Simulation summary

r2SCAN+rVV10 run on Hg₂GeTe₄ (space group Pmn2₁) finished: V/N = 33.3 A^3/atom
GGA-PBEsol run on HfTiPt4Zn2 (space group P4/mmm) finished: V/N = 15.0 A^3/atom
GGA-PBEsol run on TcCeBa₂O₆ (space group Fm3̄m) finished: V/N = 14.8 A^3/atom
r2SCAN+rVV10 run on NbHfBa₂O₆ (space group Fm3̄m) finished: V/N = 14.0 A^3/atom
r²SCAN run on SnCa₄SrSi₂O₈I₄ (space group P1) finished: V/N = 21.9 A^3/atom
r²SCAN run on AgRhDy₂ (space group Fm3̄m) finished: V/N = 21.4 A^3/atom
r2SCAN+D4 run on GeAs (germanium monoarsenide) (space group P3̄m1) finished: V/N = 24.1 A^3/atom
r²SCAN run on PtGeIr₂S₄ (space group Cc) finished: V/N = 16.6 A^3/atom
r2SCAN+rVV10 run on LuYAsTe (space group R3m) finished: V/N = 25.7 A^3/atom
r²SCAN run on MgMn(CN2)2 (space group R-3m) finished: V/N = 11.1 A^3/atom
GGA-PBEsol run on NiTc₆Mo (space group P6̄m2) finished: V/N = 13.8 A^3/atom
HSE run on bixbyite aluminum(III) oxide finished: V/N = 8.7 A^3/atom [measured: Al2O3 (R-3c): volume = 8.47 Å³/atom (diffraction)]